{"formula": "Mg2RhAl3", "sg": "No. 166", "xc": "HSE03", "bulk modulus [GPa]": 98}
{"formula": "alpha-N", "sg": "No. 205", "case": "started as P213", "xc": "GW (G₀W₀@HSE06)", "calculated smallest direct gap [eV]": 14.18, "expt.": "N2 (Pa-3): optical gap 8.5 eV (film, 6 K, VUV absorption)"}